DFT results

Compound; Space group; System; observed; Functional; Remark; V/N [Å3/atom]
CsInBr2 (cesium indium bromide); #166; -; -; DFT (PBEsol); -; 40.1
Be2Hg4TeSe5; Cm; -1.5% biaxial strain in the (001) plane; -; PET-OMAD-S+D3(BJ) (machine-learned potential); -; 23.6
CsO8RbSrTe2; #160; -; -; r2SCAN meta-GGA; -; 18.8
Ag2BO4Sc; #82; -; -; DFT (PBEsol); -; 11.9
MgCdZnSe3 (magnesium cadmium zinc selenide); #186; -; -; r2SCAN meta-GGA; -; 25.9
Ge2STe; #160; -; -; r2SCAN+rVV10; -; 23.7
InAlSe2Te; Cm; +0.8% biaxial strain in the (001) plane; -; r2SCAN+rVV10; -; 26.4
cadmium(II) sulfide (CdS); #152; -; CdS (F-43m): volume 24.81 Å³/atom (diffraction); PET-MAD-S 1.6 (machine-learned potential); -; 22.1
Mg-Rh-Cu-Ga compound MgRhCuGa; #216; -; -; r2SCAN meta-GGA; -; 13.9
Au-In compound AuIn2; #225; +0.75% uniaxial strain along [110]; unstrained AuIn2 (Fm-3m): volume 22.91 Å³/atom (diffraction); SOGGA11; -; 24.1
SbSc2Se; #166; -; -; HSE06 hybrid DFT; -; 22.6
W3B2; P4/mbm; -; -; DFT (PBEsol); -; 11.4
elemental selenium (Se); #152; -; volume 27.26 Å³/atom (diffraction); rev-vdW-DF2; doubtful; 25.9
molybdenum monophosphide (MoP); #187; -; volume 14.35 Å³/atom (diffraction); SCAN+rVV10; -; 14.3
Sr2Se3 (strontium selenide); #109; -; -; DFT (PBEsol); -; 27.0
BiSbSe3; #31; -; -; r2SCAN+rVV10; -; 28.2
Cu-Ni-Bi-In compound CuNiBi2In8; #139; -; -; optPBE-vdW; -; 27.5
osmium diantimonide (OsSb2); #58; -; volume 21.24 Å³/atom (298 K, diffraction); DFT (PBEsol); -; 21.3
FeGa2Se4; P-42m; -; -; DFT-LDA; not the ground state; 22.7
K2Na2TiTe4 (potassium sodium titanium telluride); #21; -1% biaxial strain in the (100) plane; -; HISS; -; 41.5
strontium hafnium oxide (SrHfO3); #74; -; -; HSE06 hybrid DFT; -; 13.7
BaPdSb (barium palladium antimonide); #187; -; -; r2SCAN+rVV10; -; 29.7
Ga2In3Sb3Te3; #25; -; -; PET-OMat-S (machine-learned potential); -; 35.6
Co4Ge6MoW; #139; -; -; PET-OMat-S (machine-learned potential); -; 13.5